GFN1-xTB (tight binding) predicts that In2AlP2As in #156 (at 3 GPa) has a volume of 23.7 Å³ per atom.
MACE-MPA-0 (machine-learned potential) gives Pb3Si3N8 in #174 a volume of 14.4 Å³ per atom.
PBEsol gives cubic GeTe in #225 a volume of 25.6 Å³ per atom. Measurements on GeTe (Fm-3m) find a volume of 26.81 Å³/atom (diffraction).
LDA gives ordered Zr0.5Ti0.5Ge in #38 (-2% biaxial strain in the (001) plane) a volume of 16.3 Å³ per atom.
PBE+D3(BJ) predicts that ordered HfS1.2Se0.8 in #156 (+2% biaxial strain in the (0001) plane) has a volume of 23.3 Å³ per atom.
r2SCAN predicts that KLaGeO4 in P4/nmm has a volume of 13.6 Å³ per atom.
PBE predicts that SrCaZrTiO6 in #85 has a volume of 12.8 Å³ per atom.
PBE predicts that CdHgSSe in #156 (+0.75% uniaxial strain along [11-20]) has a volume of 28.5 Å³ per atom.
rigid-ion Morse (force field) predicts that TiGeO4 in #216 (at 4.5 GPa) has a volume of 21.2 Å³ per atom.
PET-OMAD-S (machine-learned potential) gives ordered Ga0.5Al0.5N in #26 a volume of 10.9 Å³ per atom.
PET-OMAD-S (machine-learned potential) predicts that Ga4PAs2Sb in #25 has a volume of 23.3 Å³ per atom.
vdW-DF-cx gives rock-salt RbH (+1.5% biaxial strain in the (001) plane) a volume of 27.7 Å³ per atom. As measured, unstrained RbH (Fm-3m) has a volume of 27.50 Å³/atom (diffraction).
PET-OMat-S (machine-learned potential) gives Mn2CoNiGe2 in #187 (-1% biaxial strain in the (0001) plane) a volume of 12.3 Å³ per atom.
GFN1-xTB (tight binding) gives Al2Ga4P3As3 in #1 a volume of 22.6 Å³ per atom.
PBEsol predicts that Sr2ZrNbO6 in #123 (at 3 GPa) has a volume of 13.3 Å³ per atom.
MACE-MPA-0 (machine-learned potential) predicts that AgCuIn2 in #156 has a volume of 20.4 Å³ per atom.